Crystal & Symmetry & System & Functional & Result & measured \\
\hline
LaOBr & #129 & - & HSEsol & calculated band gap 5.08 eV & optical gap = 5.35 eV (powder, diffuse reflectance edge) \\
O3-NaCoO2 & R-3m & - & hybrid DFT (HSE06) & calculated band gap 4.10 eV & - \\
LiAlF4 & Pnc2 & - & DFT (r2SCAN) & magnetic moment per atom 0.00 μB per atom & - \\
Cs3Co2O5 & #19 & transition: Curie & r2SCAN+U fit to orders, Monte Carlo & TC (energy-mapping method) 436 K & - \\